## BaSrV4N8 (No. 162)
r²SCAN (on a learned potential's structures, which DFT didn't relax again where its forces were small, with any size correction from that potential's own relaxations) results
interstitial Cu migration barrier along the lowest-energy path: 0.604 eV

## Na2SiO3 (No. 36)
HSE06+D3 results
average volume per atom: 12.3 Å3/atom
expt.: volume 12.58 Å³/atom (diffraction)

## MgHg3Te4 (P-43m)
r²SCAN+rVV10 results
E_form: -0.36 eV atom⁻¹

## GaAlAsP (No. 160)
r2SCAN results
calculated density: 3.89 g/cm3
decomposition energy (negative if stable): 15 meV atom⁻¹
atomisation energy per atom: 3.76 eV atom⁻¹